r2SCAN meta-GGA predicts that ordered InP0.25As0.75 (Pm, #6) (remark: without LO-TO splitting) has a top optical phonon of 305 cm-1.

DFT-LDA predicts that In2Ga2Se3Te (R3m) has an energy of formation of -0.5 eV/atom.

BLYP gives cubic boron monophosphide a static permittivity of 9. When it is measured, the static permittivity is 11.

r2SCAN meta-GGA predicts that magnesium germanide (Mg2Ge3) (Pnnm, #58) has an energy of formation of 0.1 eV/atom.

AM05 gives tin monoarsenide (P63/mmc, #194) (lattice fixed to that of AlAs) a density of states within about 0.2 eV of the Fermi level of 0.282 states/eV per atom and a mean Fermi velocity of 9.840 10⁵ m/s.

r2SCAN+rVV10 gives the Rh-Ir-Al compound RhIrAl2 (Fm-3m, #225) a volume of 13 Å³/atom.

GW (G0W0 from PBEsol) gives half-Heusler ScNiBi (F-43m) a theoretical band gap of 0.5 eV.

TM predicts that ordered MgAs0.5P3.5 (P1, #1) has an energy of formation of -0.3 eV/atom.